DFT results

DFT-r2SCAN run on μ-Nb7Ni6 finished: one-dimensional rms displacement of Nb atoms at 0 K = 0.035 Å, one-dimensional rms displacement of Ni atoms at 0 K = 0.040 Å
HSE06 + SOC run on Sr3Si2P4 [C2/c] finished: intrinsic Seebeck coefficient at 900 K = -582 uV/K
r2SCAN+U run on VSb2O5 [Pnma], at 300 K finished: median vg (heat carriers, lowest-κ direction) = 1.0 km s⁻¹, median lifetime of the phonons responsible for heat conduction along the hardest heat-flow direction = 7.6 ps
DFT-r2SCAN run on Sr6YAl(BO3)6 [R-3] finished: square root of the 1D mean-square displacement of B at 0 K = 5.2 pm, square root of the 1D mean-square displacement of B at 300 K = 7.5 pm, square root of the 1D mean-square displacement of O at 0 K = 5.8 pm, square root of the 1D mean-square displacement of O at 300 K = 8.9 pm, square root of the 1D mean-square displacement of Al at 0 K = 4.4 pm, square root of the 1D mean-square displacement of Al at 300 K = 6.7 pm
r2SCAN+rVV10 run on CrNbSe4S [P21/m], at 300 K finished: median group velocity of heat-carrying phonons along the direction of highest thermal conductivity = 1.7 km s⁻¹, κ-weighted median phonon lifetime for transport along the most conductive direction = 15 ps
DFT-r2SCAN run on Sc5Si3 [P6_3/mcm] finished: mean on-site force constant Φii of Sc = 115 N/m, mean on-site force constant Φii of Si = 119 N/m
r2SCAN+U and HSE06 run on BaFe2(P2O7)F2 [Pmmn] finished: max. polar LO freq. = 1209 cm^-1
DFT-r2SCAN run on ferroelectric KDP finished: C44 = 13.3 GPa, C55 = 12.6 GPa, C66 = 45.2 GPa
r2SCAN+rVV10 run on barium selenide [Pm-3m] finished: cell volume per atom = 30.9 A^3/atom; vs experiment: BaSe (Fm-3m): volume 35.94 Å³/atom (diffraction)
r2SCAN+U run on Rb2Ni2TeO6 [C2/m] finished: highest phonon frequency ω_max = 657 cm^-1, maximum longitudinal phonon frequency at the Gamma point = 657 cm^-1, average phonon wavenumber = 321 cm^-1, equivalent Debye temperature for the first phonon frequency moment = 615 K, maximum phonon gap width Δω_max = 34 cm^-1, zero-point energy = 59.6 meV per atom
HSE06 + SOC run on HfZrO4 [Cmmm], holes finished: maximum power factor per unit relaxation time (PF/τ) at 300 K = 5.7 ×10¹⁰ W/(m K² s), maximum power factor per unit relaxation time (PF/τ) at 600 K = 15 ×10¹⁰ W/(m K² s), maximum power factor per unit relaxation time (PF/τ) at 900 K = 31 ×10¹⁰ W/(m K² s)
DFT-r2SCAN run on Ti3P-type Ta3Si, at T = 600 K (remark: metallic, and in good metals electrons carry most of the heat; by PBEsol, their part is 5.5 W/(m K) at 300 K; the lattice part leaves out scattering by electrons, so may be too high) finished: lattice thermal conductivity (kL) = 5.5 W/mK, lattice thermal conductivity κ_pure of isotopically pure material = 5.5 W/mK, phonon thermal conductivity for a grain size of 100 nm = 3.8 W/mK, lattice heat diffusivity = 2.3 mm²/s, ρc_v = 2.41 MJ/(m³ K), specific-heat-weighted anharmonic phonon linewidth in percent of frequency = 0.46